Computed values

lead dioxide (#225) by MVS → density of states within about 0.2 eV of the Fermi level 0.204 states/eV per atom, mean Fermi velocity 1.942 10⁵ m/s
Nb4InSnC2 (#187) by hybrid DFT (HSE06) → volume 15.6 Å³/atom
Ca2OsBiO6 (#148) by DFT (PBEsol) (remark: doubtful: the cell isn't fully relaxed) → reflectance at 589 nm 24.88 %, refractive index at 589 nm 2.842, extinction coefficient at 589 nm 0.610, refractive index at 193 nm 1.932, extinction coefficient at 193 nm 1.124
Sr2AgO2I (#166) by WC → volume 24.1 Å³/atom
CuAu2Sn4 (#12) by DFT (r2SCAN) → density of states within about 0.2 eV of the Fermi level 0.321 states/eV per atom
W3Mo4 (#42), [001] axis strained uniaxially by -1.6% by EAM (force field) → volume 15.7 Å³/atom
NiPt6In (#123), -1% isotropic strain within the (100) plane by DFT (PBEsol) → calculated band gap 0.00 eV
Ba2InGaO5 (#8), +0.5% isotropic strain within the (001) plane by hybrid DFT (HSE06) → calculated smallest direct gap 3.691 eV
IrPt (I41/amd) by DFT (r2SCAN) → volume 14.8 Å³/atom
BaRuO4 (#141) by r2SCANh → reflectance at 589 nm 13.91 %, refractive index at 589 nm 2.189, extinction coefficient at 589 nm 0.001, refractive index at 193 nm 1.935, extinction coefficient at 193 nm 1.106
ordered CuS0.5Te0.5 (#160), under 3 GPa pressure by DFT (PBEsol) → density of states within about 0.4 eV of the Fermi level 0.647 states/eV per atom
A-type dysprosium oxide by MACE-MPA-0 (machine-learned potential) → volume 13.7 Å³/atom; vs observed: Dy2O3 (Ia-3): volume = 15.01 Å³/atom (diffraction)
V5W3 (#123) by DFT (r2SCAN) → density 11.78 g/cm³, mean distance to the nearest neighbour 2.638 Å, lattice constant a 3.061 Å, lattice constant c 12.13 Å, mean distance from the V site to its first shell of neighbours 2.794 Å
Nb10Pb7 (P-31m) by hybrid DFT (HSE06) → density of states within about 0.4 eV of the Fermi level 0.473 states/eV per atom
Cd3Sn2S2Te3 (#160) by DFT (PBEsol) → density of states within about 0.2 eV of the Fermi level 0.182 states/eV per atom
Fe3Ge (#225), +1% isotropic strain within the (110) plane by MACE-MPA-0 (machine-learned potential) → energy relative to the unstrained cell 2.454 meV/atom, mean in-plane stress, positive in tension 3.206 GPa